Computed values

Crystal; Symmetry; System; experimental value; Theory; ΔHf [eV atom⁻¹]
NaAlP; P-3m1; -; -; r2SCAN meta-GGA; -0.47
PbLiRbO3; #11; -; -; r²SCAN+rVV10; -1.45
ScBiSe3; #11; -; -; rev-vdW-DF2; -1.03
VAlO3; #161; -; -; r²SCAN+U; -2.92
Zr3Fe; Cmcm; -; -; DFT (PBEsol); -0.14
Ta2ZrSe6; #12; -; -; r²SCAN+rVV10; -1.11
Ga12MnY4; #229; -; -; r2SCAN meta-GGA; -0.57
Al4ThC4; #87; -; -; r2SCAN meta-GGA; -0.33
Al8Mn4Y; #139; -; -; r2SCAN meta-GGA; -0.37
Ca2H3Cl; #164; -; -; r2SCAN meta-GGA; -1.20
C16 NiZr2; -; spin polarisation off; NiZr2 (I4/mcm): formation enthalpy = -93.61 kJ/mol (298 K, direct synthesis calorimetry); r2SCAN meta-GGA; -0.30
ZrNa2Ge2O7; #2; -; -; r2SCAN meta-GGA; -2.38
silver(II) hexafluoroantimonate; #2; -; -; r²SCAN+rVV10; -2.26
titanium triselenide; #11; -; -; r²SCAN+rVV10; -0.97
CdAs2O6; P-31m; -; -; r2SCAN meta-GGA; -1.41
Cd3Se2S; #9; -; -; r²SCAN+rVV10; -0.74
V7Ge; Pm-3; -; -; r2SCAN meta-GGA; -0.20
Sn2Al2Ca2O9; #60; -; -; r²SCAN+rVV10; -2.85
ScAl2F9; P-3m1; -; -; r2SCAN meta-GGA; -3.99
Al2Zn2Ti3; #65; -; -; DFT (PBEsol); -0.33
Pd9Si2; Pnma; -; -; r2SCAN meta-GGA; -0.45
Cd3Li2O4; #166; -; -; r2SCAN meta-GGA; -1.50
InBi2Se4I; #63; -; -; r²SCAN+rVV10; -0.53
CoV; #141; -; -; r2SCAN meta-GGA; 0.03
Cd3AsI3; #62; -; -; r²SCAN+rVV10; -0.50
Ga2Ti6C; #164; -; -; r2SCAN meta-GGA; -0.53
beta-sodium metaaluminate; -; -; formation enthalpy = -1137.3 kJ/mol (298 K); r2SCAN meta-GGA; -2.81
CuZr5Sb3; #193; -; -; r2SCAN meta-GGA; -0.77
Ag2Tl2GeTe4; #42; -; -; vdW-DF-cx; -0.12
SnK2As2S6; #147; -; -; r²SCAN+rVV10; -0.74
Mg3K2S4; #13; -; -; r²SCAN+rVV10; -1.58
Mg2FeH6; Fm-3m; -; formation enthalpy = -232 kJ/mol (from the van 't Hoff equation); r2SCAN meta-GGA; -0.32